ScPtCu$_{4}$ intermetallic (F$\bar{4}$3m) by DFT (r2SCAN) => cell volume per atom 13.3 Å3/atom
HoPd₅Ge₃ (Amm2, orthorhombic) by DFT (r2SCAN) => cell volume per atom 16.4 Å3/atom
HoSb (Fm-3m) by r2SCAN+rVV10 => cell volume per atom 28.9 Å3/atom; vs experiment: volume = 28.79 Å³/atom (diffraction)
alpha-Pt$_{3}$Nb by DFT (r2SCAN) => cell volume per atom 15.6 Å3/atom; vs experiment: Pt3Nb (P21/m): volume = 15.35 Å³/atom (diffraction)
BeZn$_{2}$H$_{2}$F$_{4}$ (C2) by DFT (r2SCAN) => cell volume per atom 11.9 Å3/atom
iron iridium nitride (Fe$_{3}$IrN) (Pm$\bar{3}$m) by DFT-PBE => cell volume per atom 11.2 Å3/atom
Fe3Rh (Fm-3m) by DFT (r2SCAN) => cell volume per atom 12.6 Å3/atom
barium diazenide (BaN$_{2}$) (C2/c) by r2SCAN+rVV10 => cell volume per atom 18.2 Å3/atom; vs experiment: volume = 18.39 Å³/atom (295 K, diffraction)
ruthenium aluminum silicide (Ru$_{2}$AlSi$_{2}$) (P$\bar{3}$m1) by DFT (r2SCAN) => cell volume per atom 14.3 Å3/atom
monoclinic barium carbonate by DFT (r2SCAN) => cell volume per atom 15.7 Å3/atom; vs experiment: BaCO3 (Pnma): volume = 15.19 Å³/atom (diffraction)
MgHgCd$_{2}$ intermetallic (I4/mmm) by DFT (r2SCAN) => cell volume per atom 21.5 Å3/atom
yttrium niobium cobalt boride (YNbCo$_{4}$B$_{4}$) (P4/mmm) by DFT (r2SCAN) => cell volume per atom 10.6 Å3/atom
Rb2Li2TiS4 (C222) by hybrid DFT (HSE06) => cell volume per atom 25.9 Å3/atom
GaPO4 (C2221) by DFT (r2SCAN) => cell volume per atom 14.0 Å3/atom; vs experiment: volume = 13.89 Å³/atom (diffraction)
hafnium zirconium tin oxide (HfZrSn$_{2}$O$_{8}$) (P2) by DFT (r2SCAN) => cell volume per atom 12.1 Å3/atom
SrMg$_{2}$Pd$_{2}$ intermetallic (Pnma) by DFT (r2SCAN) => cell volume per atom 22.5 Å3/atom
LaLuSc$_{4}$Ru$_{2}$ intermetallic (Cm) by DFT (r2SCAN) => cell volume per atom 22.9 Å3/atom
La$_{3}$Ba$_{2}$P$_{3}$H$_{4}$ (I4/mmm) by DFT (r2SCAN) => cell volume per atom 23.9 Å3/atom
sodium copper sulfide (NaCuS) (P$\bar{6}$m2) by r2SCAN+rVV10 => cell volume per atom 17.6 Å3/atom
lithium copper hydride (LiCuH$_{3}$) (Pm$\bar{3}$m) by DFT (r2SCAN) => cell volume per atom 7.4 Å3/atom
LaAuO2 (R-3m) by DFT (r2SCAN) => cell volume per atom 19.5 Å3/atom
LiNbRhGa intermetallic (F$\bar{4}$3m) by r2SCAN+rVV10 => cell volume per atom 14.1 Å3/atom
Bi2MoO6 (Fmm2) by r2SCAN+rVV10 => cell volume per atom 13.7 Å3/atom; vs experiment: Bi2MoO6 (Pca21): volume = 13.64 Å³/atom (diffraction)
sodium indium telluride (NaInTe$_{2}$) (I$\bar{4}$2d) by DFT (r2SCAN) => cell volume per atom 38.4 Å3/atom; vs experiment: NaInTe2 (I4/mcm): volume = 31.53 Å³/atom (diffraction)
Pt$_{5}$Zn$_{3}$ intermetallic (Cmmm) by DFT (r2SCAN) => cell volume per atom 14.5 Å3/atom
beta-BaZrP$_{2}$O$_{8}$ by r2SCAN+rVV10 => cell volume per atom 14.9 Å3/atom
PtBeZn intermetallic (Cmcm) by DFT (r2SCAN) => cell volume per atom 12.2 Å3/atom
Ca3Pd2H7 (Immm) by r2SCAN+rVV10 => cell volume per atom 11.3 Å3/atom
rubidium silver phosphide (Rb$_{2}$Ag$_{3}$P$_{2}$) (P$\bar{3}$m1) by DFT (r2SCAN) => cell volume per atom 30.5 Å3/atom
scandium gold mercury nitride (Sc$_{3}$AuHg$_{2}$N$_{2}$) (P$\bar{3}$m1) by r2SCAN+rVV10 => cell volume per atom 15.9 Å3/atom
Mn4FeNi (P4/mmm) by DFT (r2SCAN) => cell volume per atom 12.8 Å3/atom
cubic dirubidium hexafluoromanganate by DFT (r2SCAN) => cell volume per atom 16.8 Å3/atom; vs experiment: volume = 16.64 Å³/atom (diffraction)